Calculated properties

formula; space group; system; expt.; theory; remark; result
In3GaSe2S2; Cm; at 6 GPa; -; optB88-vdW; -; theoretical smallest direct gap 0.812 eV
Mo2CuGa; Pmmm, orthorhombic; with the lattice vectors of V2CuGa; -; r2SCAN; doubtful; lowest optical phonon at the zone centre (negative if imaginary) 37.96 cm⁻¹
Ga7P2As3Sb2; R3m; -; -; PBEsol; -; volume 23.5 Å³/atom
SnSiC; P-3m1; on the lattice of GeSiC; -; PBEsol; -; density of states within about 0.2 eV of the Fermi level 0.145 states/eV per atom
Ga4In2PSb5; P3m1, trigonal; (11-20) biaxial strain, ε = -1.2%; -; r2SCAN; -; volume 29.0 Å³/atom
SiSSe; Ima2, orthorhombic; -; -; PBEsol on HSE06 bands with spin–orbit coupling; -; "electron mobility at 300 K (mean over directions) 58.21 cm²/(V s); hole mobility at 300 K (mean over directions) 18.84 cm²/(V s)"
half-Heusler TiNiSb; -; -; volume = 16.92 Å³/atom (diffraction); MACE-MPA-0 (machine-learned potential); -; volume 17.2 Å³/atom
MoGaSb; I4mm, tetragonal; -; -; AM05; -; "resistivity times mean free path, ρλ (in the basal plane) 66.14 10⁻¹⁶ Ω m²; resistivity times mean free path, ρλ (along c) 39.16 10⁻¹⁶ Ω m²"
NaLi2Zr3Rh3Sn3; Imm2, orthorhombic; -; -; r2SCAN+rVV10+SOC; -; volume 17.0 Å³/atom
NiCu2; P-3m1, trigonal; +1.5% [11-20] uniaxial strain; -; HSE06; without LO-TO splitting; highest zone-center phonon 248 cm-1
ordered Ga0.5Al0.5BP2; Cm, monoclinic; -; -; PET-MAD-S 1.6 (machine-learned potential); without LO-TO splitting; highest zone-center phonon 708 cm-1
Sn3PbO6; R3, rhombohedral; -; -; r2SCAN; -; "mean electronic relative permittivity 4.655; long-wavelength refractive index (mean over directions) 2.158"
B5NAs4; Imm2, orthorhombic; -; -; LDA; -; electron effective mass 0.39 m_e
SrSnSeO6; P312, trigonal; -; -; vdW-DF2; -; theoretical band gap 1.44 eV
CdS (cadmium monosulfide); R3m, rhombohedral; (0001) biaxial strain, ε = +0.75%; CdS (F-43m): highest zone-centre phonon = 246 cm⁻¹ (film, 4.1 nm, 100 K, in situ resonant Raman); r2SCAN; without LO-TO splitting; highest zone-center phonon 292 cm-1
HgGa4P4Te; R3m; -3.6% biaxial strain in the (0001) plane; -; BLYP; -; density of states within about 0.2 eV of the Fermi level 0.155 states/eV per atom